DFT results

ordered GaP0.25As0.75 in P-4m2, No. 115 by HSE06 → computed widest gap in the density of states around EF 1.683 eV, computed occupied-unoccupied gap 1.683 eV; vs experimental value: GaP0.25As0.75 (alloy, F-43m): band gap = 1.72 eV (film, photoluminescence)
ordered Hg0.4Zn0.6Te in Cm, No. 8, Al-on-Hg substitution (Al_{Hg}) (site 1 of 2), 1 in 6 by PBEsol → computed widest gap in the density of states around EF 0.394 eV, computed occupied-unoccupied gap 0.000 eV
ordered Sn0.0625Si0.4375Ge0.5 in Amm2, No. 38 by evGW0@r²SCAN → computed widest gap in the density of states around EF 0.766 eV, computed occupied-unoccupied gap 0.766 eV
Y2Sc2GaN5 in R-3m, No. 166 by HSE06 → computed widest gap in the density of states around EF 1.325 eV, computed occupied-unoccupied gap 1.325 eV